Simulation summary

When ZnAu2F8 in C2/m is calculated with r2SCAN+rVV10, the volume per atom is 13.4 Å³/atom. In the lab, ZnAu2F8 (P21/c) shows a volume of 14.07 Å³/atom (diffraction). We ran r2SCAN meta-GGA on Rh4Zn3Al in P4/mmm and found that its volume per atom is 13.2 Å³/atom. When SrFePu2N4 in Cmcm is calculated with r2SCAN meta-GGA, the volume per atom is 14.9 Å³/atom. We ran r2SCAN meta-GGA on GdYCu2O2Te2 in P4mm and found that its volume per atom is 18.8 Å³/atom. We ran r2SCAN+rVV10 on BaEuMgAs2 in Cmc21 and found that its volume per atom is 29.0 Å³/atom. When ordered Rb0.5K0.5PtO2 in Amm2 is calculated with r2SCAN meta-GGA, the volume per atom is 20.7 Å³/atom. When MgFe3Cr8O16 in P-4m2 is calculated with r2SCAN+U, the volume per atom is 10.5 Å³/atom. When ordered Sr0.5Ca0.5PuTe2 in P2/m is calculated with r2SCAN+rVV10, the volume per atom is 33.1 Å³/atom. When La2CoB10 in Pbam is calculated with r2SCAN meta-GGA, the volume per atom is 10.4 Å³/atom. We ran r2SCAN meta-GGA on KTlHg2F8 in P2/m and found that its volume per atom is 15.4 Å³/atom. When CuPtSe4 in C2/m is calculated with r2SCAN+rVV10, the volume per atom is 19.3 Å³/atom. When Mo3B in Cmcm is calculated with r2SCAN meta-GGA, the volume per atom is 13.1 Å³/atom.